DFT results

La3RuSn (space group Pm) was studied in r2SCAN meta-GGA (remark: the magnetic order is undecided), where its largest atomic moment equals 0.10 μB, its magnetisation equals 0.04 T and its size of the spin polarisation at Fermi level equals 1 %.
DyTiSi (space group P4/nmm) was studied in r2SCAN meta-GGA (remark: 4f moments left out), where its largest atomic moment equals 0.69 μB, its magnetisation equals 0.09 T, its size of the spin polarisation at Fermi level equals 29 % and its lead of parallel spins over the best other order equals 37 meV per magnetic atom. As measured, it has an ordered moment of 9.4 μB (for Dy, give or take 0.3, at 2 K, by neutron diffraction, on a powder).
MgCo$_{2}$(PO$_{4}$)$_{2}$ (space group P2$_{1}$/c) was studied in r2SCAN meta-GGA, where its largest atomic moment equals 2.50 μB, its magnetisation equals 0.00 T and its lead of parallel spins over the best other order equals -5 meV per magnetic atom.
Within r2SCAN meta-GGA, Ni$_{5}$Si (space group Cmmm) is found to have a largest atomic moment of 0.47 μB, a magnetisation of 0.35 T, a size of the spin polarisation at Fermi level of 53 % and a lead of parallel spins over the best other order of 16 meV per magnetic atom.
Within r2SCAN+U, Co8AlB15O32 (space group P1) is found to have a largest atomic moment of 2.63 μB, a magnetisation of 0.00 T and a lead of parallel spins over the best other order of -5 meV per magnetic atom.
Within r2SCAN meta-GGA, MgNi$_{2}$F$_{6}$ (space group P4$_{2}$/mnm) is found to have a largest atomic moment of 1.72 μB, a magnetisation of 0.00 T and a lead of parallel spins over the best other order of -12 meV per magnetic atom.
La3CrTi3O12 (space group Pm) was studied in r2SCAN+U, where its largest atomic moment equals 2.35 μB, its magnetisation equals 0.00 T and its lead of parallel spins over the best other order equals -9 meV per magnetic atom.
Within r2SCAN meta-GGA, TaCo$_{3}$ (space group R$\bar{3}$m) is found to have a largest atomic moment of 0.99 μB, a magnetisation of 0.46 T, a size of the spin polarisation at Fermi level of 91 % and a lead of parallel spins over the best other order of 14 meV per magnetic atom.
AlO(HNO$_{3}$)$_{13}$(XeF$_{2}$)$_{16}$(NO$_{3}$)$_{2}$(OH)·H$_{2}$O (space group Cm) was studied in r2SCAN+D4 (remark: the magnetic order is undecided), where its largest atomic moment equals 0.72 μB, its magnetisation equals 0.01 T and its size of the spin polarisation at Fermi level equals 100 %.
Zr$_{2}$Fe$_{12}$P$_{7}$ (space group P$\bar{6}$) was studied in r2SCAN meta-GGA (remark: the magnetic order is undecided), where its largest atomic moment equals 2.36 μB, its magnetisation equals 0.00 T, its size of the spin polarisation at Fermi level equals 0.00 % and its lead of parallel spins over the best other order equals -64 meV per magnetic atom.
Within r2SCAN+U, Bi2FeGaO6 (space group P1) is found to have a largest atomic moment of 3.77 μB, a magnetisation of 0.00 T and a lead of parallel spins over the best other order of -78 meV per magnetic atom.
Within r2SCAN meta-GGA, CaV$_{4}$O$_{9}$ (space group P4/n) is found to have a largest atomic moment of 0.68 μB, a magnetisation of 0.00 T and a lead of parallel spins over the best other order of -6 meV per magnetic atom.
MnSiO3 (space group P21/c) was studied in r2SCAN+U, where its largest atomic moment equals 4.23 μB, its magnetisation equals 0.00 T and its lead of parallel spins over the best other order equals -15 meV per magnetic atom.
TmCo2Ge2 (thulium cobalt germanide) (space group I4/mmm) was studied in r2SCAN meta-GGA (remark: 4f moments left out), where its largest atomic moment equals 0.80 μB, its magnetisation equals 0.00 T, its size of the spin polarisation at Fermi level equals 0.00 % and its lead of parallel spins over the best other order equals -9 meV per magnetic atom.
VCd$_{7}$Si$_{8}$As$_{4}$P$_{12}$ (space group P1) was studied in HSE06 hybrid DFT, where its largest atomic moment equals 2.32 μB, its magnetisation equals 0.00 T and its lead of parallel spins over the best other order equals -8 meV per magnetic atom.
Within r2SCAN meta-GGA, MnZr24W7N48 (space group Cm) (remark: the magnetic order is undecided) is found to have a largest atomic moment of 0.84 μB and a magnetisation of 0.01 T.
Within r2SCAN meta-GGA, GdScO$_{3}$ (space group P6$_{3}$cm) (remark: the magnetic order is undecided) is found to have a largest atomic moment of 6.86 μB, a magnetisation of 0.40 T and a lead of parallel spins over the best other order of -4 meV per magnetic atom.
Within r2SCAN+U, CaLaMgWO6 (space group Pc) is found to have a largest atomic moment of 0.42 μB, a magnetisation of 0.10 T and a lead of parallel spins over the best other order of 1 meV per magnetic atom.
MnO2 (space group I4/m) was studied in HSE06 hybrid DFT, where its largest atomic moment equals 2.58 μB, its magnetisation equals 0.00 T and its lead of parallel spins over the best other order equals -24 meV per magnetic atom. In the lab, MnO2 (P42/mnm) shows an ordered moment of 2.34 μB (for Mn).
Within r2SCAN+U, Sr2Cu(BO3)2 (space group P21/c) (remark: the magnetic order is undecided) is found to have a largest atomic moment of 0.68 μB, a magnetisation of 0.09 T and a lead of parallel spins over the best other order of 0.0 meV per magnetic atom.
Mg$_{3}$IrO$_{6}$ (space group R$\bar{3}$) was studied in r2SCAN meta-GGA, where its largest atomic moment equals 1.18 μB, its magnetisation equals 0.00 T and its lead of parallel spins over the best other order equals -60 meV per magnetic atom.
CdMnI$_{4}$ (space group C2/m) was studied in r2SCAN+U+rVV10, where its largest atomic moment equals 4.64 μB, its magnetisation equals 0.00 T and its lead of parallel spins over the best other order equals -1 meV per magnetic atom.
Al$_{7}$RuW$_{12}$O$_{48}$ (space group P1) was studied in r2SCAN meta-GGA (remark: the magnetic order is undecided), where its largest atomic moment equals 0.60 μB, its magnetisation equals 0.01 T and its lead of parallel spins over the best other order equals 0.0 meV per magnetic atom.
Within r2SCAN+U, YZn$_{15}$V$_{16}$O$_{48}$ (space group P1) (remark: the magnetic order is undecided) is found to have a largest atomic moment of 1.38 μB, a magnetisation of 0.23 T and a lead of parallel spins over the best other order of 0.0 meV per magnetic atom.